DFT results

* rock salt YSe (#225), Te<sub>Se</sub>, 1 in 27: AM05 N(E) within ~0.4 eV of E<sub>F</sub> 0.478 states/eV per atom
* Fe3B2 (P4/mbm), (101) surface, 7.5 Å film: HSE (remark: doubtful) work function 4.18 eV
* Y-Rh-Zn compound Y<sub>6</sub>RhZn<sub>5</sub> (#65), (010) facet, 7.4 Å film: HISS (remark: doubtful: it includes the strain energy of another functional's geometry) specific surface energy 1.25 J/m2
* Ti-Ag-Al compound Ti<sub>5</sub>AgAl<sub>4</sub> (#123), V<sub>Al</sub><sup>×</sup> (site 1 of 2), 40-atom cell, from the pure elements: GGA-PBEsol defect formation energy 2.93 eV
* ytterbium aluminum silicide YbAl<sub>2</sub>Si<sub>2</sub> (#164), (11-20) facet, 16.5 Å film: HSE work function 3.90 eV
* zinc blende BP, Te<sub>B</sub>, 1 in 27: r2SCAN-L (remark: doubtful: it includes the strain energy of another functional's geometry) substitution energy 8.12 eV
* Nb-Fe compound Nb<sub>8</sub>Fe (#69): HSEsol computed band gap E<sub>g</sub> 0.00 eV
* γ-TaNO: MACE-MPA-0 (machine-learned potential) average volume per atom 13.9 A^3/atom [expt.: volume 13.51 Å³/atom (diffraction)]
* Mn4Co3Ni (Fmm2): MEAM (force field) average volume per atom 11.5 A^3/atom
* francium potassium iodide FrKI<sub>2</sub> (#166): r²SCAN hole effective mass (harmonic mean over directions) 1.238 m0
* lanthanum antimonide La<sub>5</sub>Sb<sub>3</sub> (#193), Ga<sub>Sb</sub>, 1 in 12: LAK N(E) within ~0.4 eV of E<sub>F</sub> 0.960 states/eV per atom
* Ag-Ga compound Ag<sub>8</sub>Ga (#139): HSE N(E) within ~0.2 eV of E<sub>F</sub> 0.230 states/eV per atom
* AlZn<sub>2</sub>PdPt<sub>2</sub>Ti<sub>3</sub> (#38), Mn<sub>Ti</sub> (site 1 of 2), 16.7% Mn: HSE (remark: doubtful: the cells may be in different spin or electronic states, so their differences needn't come from the stated change) N(E) within ~0.4 eV of E<sub>F</sub> 0.348 states/eV per atom
* Al<sub>2</sub>InPSb<sub>2</sub> (#156): rev-vdW-DF2 N(E) within ~0.2 eV of E<sub>F</sub> 0.045 states/eV per atom
* GaIn<sub>6</sub>As<sub>2</sub>Sb<sub>5</sub> (#160), Al<sub>In</sub> (site 4 of 6), 16.7% Al: r2SCAN+D4 computed occupied-unoccupied gap 0.000 eV
* yttrium tin antimonide Y<sub>2</sub>Sn<sub>3</sub>Sb (#141), Ge<sub>Sn</sub> (12-fold site), 1 in 12: MACE-MPA-0 (machine-learned potential) substitution energy 0.05 eV
* barium strontium oxide Ba<sub>3</sub>SrO<sub>3</sub> (#160): r²SCAN average volume per atom 30.4 A^3/atom
* famatinite-type Cu<sub>3</sub>SbSe<sub>4</sub>, Pb<sub>Cu</sub> (site 2 of 2), 8.33% Pb: GGA-PBEsol N(E) within ~0.4 eV of E<sub>F</sub> 0.447 states/eV per atom
* beta-Pt<sub>3</sub>Nb, Cd<sub>Nb</sub> (site 2 of 2), 1 in 8: HSE substitution energy 2.12 eV
* Mg-Ag-Zn compound MgAg<sub>5</sub>Zn (#123): SCAN N(E) within ~0.4 eV of E<sub>F</sub> 0.298 states/eV per atom
* MoWSTe<sub>3</sub> (#11), sheet, 2 layers: HSE ionization potential 4.68 eV
* Ta-Mn-Ga compound TaMn<sub>2</sub>Ga (#123), vanadium incorporated on the Ta sublattice, 1 in 8: MACE-MPA-0 (machine-learned potential) (remark: doubtful: it relaxed to a cell whose proportions differ from the given one's by over 8%) substitution energy 0.22 eV
* Cd2Ge2PAs3 (C2): GGA-PBEsol bulk modulus B<sub>0</sub> 64 GPa
* MgCdSeTe (R3m), (11-20) surface, 6.6 Å film: GW (G0W0@PBEsol) computed band gap E<sub>g</sub> 3.52 eV